Calculated properties

Q: What does PET-OMAD-S (machine-learned potential) give for cubic RuSiW in No. 216?
A: The B_0 is 235 GPa.

Q: What does PET-OMAD-S (machine-learned potential) give for trigonal Au2CuIn in No. 156 (remark: without LO-TO splitting)?
A: The highest optical phonon frequency at Γ is 205 cm⁻¹.

Q: What does Stillinger-Weber (force field) give for alpha-GaN ((11-20) in-plane biaxial strain of -1.6%)?
A: The strain energy is 7.160 meV atom⁻¹ and the avg. in-plane stress (+ = tension) is -6.292 GPa.

Q: What does BLYP give for C54 TiSi2 in Fddd (-2% biaxial strain in the (001) plane)?
A: The cell volume per atom is 14.5 Å³ per atom.
When unstrained TiSi2 (Fddd) is measured, the volume is 14.14 Å³/atom (diffraction).

Task: estimate the GGA-PBEsol result for Zr3Al in Pm-3m.
Answer: E_form -0.32 eV/atom

Task: estimate the PW91 result for trigonal MoN3TaW in No. 156.
Answer: D(E) averaged from about 0.2 eV below to about 0.2 eV above E_F 0.451 states/eV per atom

Q: What does r²SCAN give for hexagonal close-packed Ti?
A: The cell volume per atom is 17.3 Å³ per atom.
When it is measured, the volume is 17.64 Å³/atom (diffraction).

Q: What does PET-OMAD-S (machine-learned potential) give for tetragonal BaMg2Si2 in No. 139?
A: The cell volume per atom is 23.2 Å³ per atom.
Measurements on it find a volume of 23.98 Å³/atom (diffraction).